HSE06@PBE run on tetragonal HfO2, neutral hafnium self-interstitial (Hf_i), 24-atom simulation cell, +2.25% equibiaxial strain parallel to (001) finished: calculated width of the largest electronic gap close to E_F = 3.291 eV, calculated energy gap between occupied and unoccupied states = 1.538 eV; vs experiment: undoped HfO2 (amorphous): band gap = 5.7 eV (electron energy loss spectroscopy)
DFT (PBEsol) run on ScInAl2O6 (space group R3), aluminum-site cobalt (CoAl) (site 1 of 2), 1 in every 8 substituted finished: calculated width of the largest electronic gap close to E_F = 1.596 eV, calculated energy gap between occupied and unoccupied states = 1.596 eV
PBE+D3(BJ) run on HgBrI (space group P-4m2) finished: calculated width of the largest electronic gap close to E_F = 0.828 eV, calculated energy gap between occupied and unoccupied states = 0.828 eV; vs experiment: HgBrI (alloy, Cmc21): band gap = 2.7 eV (approximate absorption edge from UV-vis diffuse reflectance)
RPBE run on CdZnSn2O6 (space group R3) finished: calculated width of the largest electronic gap close to E_F = 1.195 eV, calculated energy gap between occupied and unoccupied states = 1.195 eV
DFT-LDA run on AlBN2 (space group P3m1), neutral antisite boron on the nitrogen sublattice (BN) (next to 1 Al and 3 B), 36 atoms per supercell finished: calculated width of the largest electronic gap close to E_F = 2.248 eV, calculated energy gap between occupied and unoccupied states = 0.693 eV
r2SCAN meta-GGA run on MgCdTe2 (space group P-4m2), neutral antisite cadmium on the magnesium sublattice (CdMg), 32 atoms per supercell finished: calculated width of the largest electronic gap close to E_F = 1.910 eV, calculated energy gap between occupied and unoccupied states = 1.910 eV
r2SCAN meta-GGA run on In2PAs (space group P3m1) finished: calculated width of the largest electronic gap close to E_F = 0.448 eV, calculated energy gap between occupied and unoccupied states = 0.448 eV
HSE06@PBE run on RbNa2BO3 (space group Pmmn), Ge substituting for B, 1 in 4 finished: calculated width of the largest electronic gap close to E_F = 1.829 eV, calculated energy gap between occupied and unoccupied states = 1.802 eV, net spin magnetic moment per cell = 1 μB, highest spin magnetic moment among all atomic sites = 0.133 μB
DFT (PBEsol) run on GaAl3As4 (space group Amm2), gallium-site tin (SnGa), 1 in every 8 substituted finished: calculated width of the largest electronic gap close to E_F = 0.878 eV, calculated energy gap between occupied and unoccupied states = 0.000 eV; vs experiment: undoped Ga0.25Al0.75As (alloy, F-43m): band gap = 2.0 eV (300 K, indirect, Schottky barrier photoresponse)
PBE0@PBE run on cubic Rb2KGaF6 finished: calculated width of the largest electronic gap close to E_F = 8.828 eV, calculated energy gap between occupied and unoccupied states = 8.828 eV
DFT (PBEsol) run on Al6PAs2Sb3 (space group P3m1), antimony-site silicon (SiSb) (site 3 of 3), 1 in every 12 substituted (remark: doubtful: the moment doesn't fit the electron count, so bands are partly filled on this k-mesh) finished: calculated width of the largest electronic gap close to E_F = 0.264 eV, calculated energy gap between occupied and unoccupied states = 0.000 eV
DFT-LDA run on WMoS2Te2 (space group P3m1), neutral antisite tungsten on the molybdenum sublattice (WMo), 24 atoms per supercell finished: calculated width of the largest electronic gap close to E_F = 0.355 eV, calculated energy gap between occupied and unoccupied states = 0.355 eV
PBEsol0 run on LiMgVO4 (space group Cmcm) finished: calculated width of the largest electronic gap close to E_F = 5.695 eV, calculated energy gap between occupied and unoccupied states = 5.695 eV; vs experiment: band gap = 3.43 eV (powder, UV-Vis diffuse reflectance)
PBEsol0 run on Bi3SbSeTe5 (space group P1), neutral antisite selenium on the tellurium sublattice (SeTe) (site 2 of 5), 30 atoms per supercell finished: calculated width of the largest electronic gap close to E_F = 0.974 eV, calculated energy gap between occupied and unoccupied states = 0.974 eV
r2SCAN meta-GGA run on K6MgO4 (space group P6_3mc), neutral interstitial lithium atom (Li_i), 44 atoms per supercell finished: calculated width of the largest electronic gap close to E_F = 2.175 eV, calculated energy gap between occupied and unoccupied states = 0.000 eV
mBJ run on alpha-MgH2 (space group P4_2/mnm) finished: calculated width of the largest electronic gap close to E_F = 5.703 eV, calculated energy gap between occupied and unoccupied states = 5.703 eV
HSE06@PBE run on Sn2S3Se (space group Imm2), N substituting for S (site 3 of 3), 1 in 12 finished: calculated width of the largest electronic gap close to E_F = 1.352 eV, calculated energy gap between occupied and unoccupied states = 1.352 eV, net spin magnetic moment per cell = 1 μB, highest spin magnetic moment among all atomic sites = 0.282 μB
r2SCAN meta-GGA run on defect chalcopyrite ZnGa2S4 (space group I-4), gallium-site silicon (SiGa) (site 1 of 2), 1 in every 10 substituted finished: calculated width of the largest electronic gap close to E_F = 2.804 eV, calculated energy gap between occupied and unoccupied states = 0.000 eV
DFT (PBEsol) run on TiSiO4 (space group P2), N substituting for O (site 2 of 6), 1 in 24 finished: calculated width of the largest electronic gap close to E_F = 2.704 eV, calculated energy gap between occupied and unoccupied states = 0.406 eV
PBE0 run on CdZn4S4Te (space group Cm), neutral antisite tellurium on the sulfur sublattice (TeS) (site 4 of 4), 30 atoms per supercell finished: calculated width of the largest electronic gap close to E_F = 1.847 eV, calculated energy gap between occupied and unoccupied states = 1.847 eV
DFT-LDA run on 2H-SiC (space group P63mc), Ge substituting for C, 1 in 18 finished: calculated width of the largest electronic gap close to E_F = 1.508 eV, calculated energy gap between occupied and unoccupied states = 1.508 eV; vs experiment: undoped SiC (2H, P63mc): band gap = 3.3 eV (indirect)
PBE+rVV10L run on GaAl3N4 (space group P-43m), neutral vacant nitrogen site (VN), 32 atoms per supercell finished: calculated width of the largest electronic gap close to E_F = 2.467 eV, calculated energy gap between occupied and unoccupied states = 0.000 eV; vs experiment: GaAl3N4 (alloy, P63mc): band gap = 5.2 eV (film, doped, 295 K, photoluminescence)
AM05 run on BaAlBO3F2 (space group P-62c) finished: calculated width of the largest electronic gap close to E_F = 6.423 eV, calculated energy gap between occupied and unoccupied states = 6.423 eV; vs experiment: optical gap = 7.52 eV (UV absorption edge)
HSE06 hybrid DFT run on rosiaite-type SrSb2O6, neutral vacant oxygen site (VO), 27 atoms per supercell finished: calculated width of the largest electronic gap close to E_F = 2.369 eV, calculated energy gap between occupied and unoccupied states = 2.369 eV; vs experiment: undoped SrSb2O6 (P-31m): band gap = 5.0 eV (powder, optical)
DFT (PBEsol) run on Zn3SeTe2 (space group I-4m2) finished: calculated width of the largest electronic gap close to E_F = 1.024 eV, calculated energy gap between occupied and unoccupied states = 1.024 eV
DFT (PBE) run on MgCoO2 (space group Pmn21) (remark: not the ground state) finished: calculated width of the largest electronic gap close to E_F = 0.378 eV, calculated energy gap between occupied and unoccupied states = 0.378 eV
RPBE run on ScInGaN3 (space group P3m1), nitrogen-site oxygen (ON) (next to 3 Ga and 3 Sc), 3.7% O-doped finished: calculated width of the largest electronic gap close to E_F = 1.716 eV, calculated energy gap between occupied and unoccupied states = 0.000 eV
revTPSS run on Mg2Zr3O8 (space group P63mc), neutral O interstitial, 26-atom cell finished: calculated width of the largest electronic gap close to E_F = 3.724 eV, calculated energy gap between occupied and unoccupied states = 3.724 eV
DFT (PBEsol) run on SnGe3Si2N8 (space group Pm), neutral vacant nitrogen site (VN) (site 4 of 8), 28 atoms per supercell (remark: doubtful) finished: calculated width of the largest electronic gap close to E_F = 0.930 eV
DFT (PBE) run on CaV2O6 (space group C2/m) finished: calculated width of the largest electronic gap close to E_F = 2.794 eV, calculated energy gap between occupied and unoccupied states = 2.794 eV
DFT (PBEsol) run on β-Si3N4 (space group P63/m), neutral N interstitial, 28-atom cell finished: calculated width of the largest electronic gap close to E_F = 2.036 eV, calculated energy gap between occupied and unoccupied states = 0.562 eV; vs experiment: undoped Si3N4 (amorphous): band gap = 5.0 eV (298 K)
DFT (PBE) run on w-AlN, aluminum-site germanium (GeAl), +2.4% (0001) epitaxial strain, dopant fraction 1/36 (remark: doubtful: the moment doesn't fit the electron count, so bands are partly filled on this k-mesh) finished: calculated width of the largest electronic gap close to E_F = 3.110 eV, calculated energy gap between occupied and unoccupied states = 0.000 eV; vs experiment: undoped AlN (2H, P63mc): band gap = 6.2 eV (direct)